formula  space group  system  theory  result  experiment
KFeSe2 (potassium iron selenide)  C2/c, #15  (001) plane strained biaxially by -1.5%  PBEsol  volume 25.0 Å³/atom  -
lithium hexachloroniobate  R-3, #148  uniaxial [0001] strain of -2.4%  PBEsol  electron effective mass 1.43 m0  -
W3S5Te  -  sheet  PBE  computed smallest valence-to-conduction band gap at the same k-point 1.691 eV  -
zinc metasilicate  Pmn21, #31  -  optB88-vdW  electron effective mass 0.42 m0  -
NbPbS2 (niobium lead sulfide)  P63/mmc, #194  -  r2SCAN  volume 22.0 Å³/atom  -
RbZn4As3 (rubidium zinc arsenide)  P4/mmm, #123  uniaxial [110] strain of -1.6%  HSE06  computed smallest valence-to-conduction band gap at the same k-point 0.722 eV  unstrained RbZn4As3 (P4/mmm): band gap = 0.58 eV (polycrystal, Arrhenius fit of intrinsic resistivity above 595 K)
brookite (titania)  -  -  HSE06  computed bandgap 3.79 eV  band gap = 3.0 eV (brookite)
MgPb5Se3Te3  P3m1  -  PBEsol  computed bandgap 0.67 eV  -
In4Ga3P6As  Cm  +3.38% shear strain between [010] and [100]  PET-OMat-S (machine-learned potential)  strain energy per atom 3.970 meV atom⁻¹; σ_shear 1.555 GPa  -
AlB2-type YB2  P6/mmm  +1.5% uniaxial strain along [1-100]  PBEsol  strain averaged over the two transverse directions -0.219 %  -
Hg6SeS2Te3  P31m, #157  (10-10) plane strained biaxially by -0.75%  PBEsol  c lattice constant 7.183 Å; crystallographic density D_x 7.917 g/cm3; mean distance to the closest neighbouring atom 2.625 Å; smallest first-neighbour distance of tellurium 2.760 Å; maximum first-shell bond length around tellurium 2.811 Å; strain perpendicular to the (10-10) plane 0.925 %  -
HfNbGe2 (hafnium niobium germanide)  R-3m, #166  -  PET-OMat-S (machine-learned potential)  c44 91.30 GPa; Poisson's ratio from the Hill-averaged bulk and shear moduli 0.369; longitudinal acoustic velocity (polycrystalline average) 4.499 km/s; shear sound speed (polycrystalline) 2.053 km/s; Θ_D (elastic) 257.5 K  -
HfSi4C5  P3m1, #156  -  PBE  computed bandgap 1.22 eV  -
ordered Mg0.5Zn0.5HfO3  R3, #146  (0001) plane strained biaxially by -0.8%  PBEsol  volume 11.3 Å³/atom  -
intermetallic YCu4Al8  I4/mmm, #139  (001) plane strained biaxially by +1.5%  PBEsol  cell parameter a 8.861 Å; c lattice constant 5.051 Å; crystallographic density D_x 4.680 g/cm3; mean distance to the closest neighbouring atom 2.632 Å; smallest first-neighbour distance of yttrium 3.084 Å; maximum first-shell bond length around yttrium 3.378 Å  unstrained YCu4Al8 (Mn12Th type, I4/mmm): a = 8.748, c = 5.146 Å
LaAgSb2  P4/nmm  -  PBE  N(E) within ~0.2 eV of E_F 0.284 states/eV per atom  -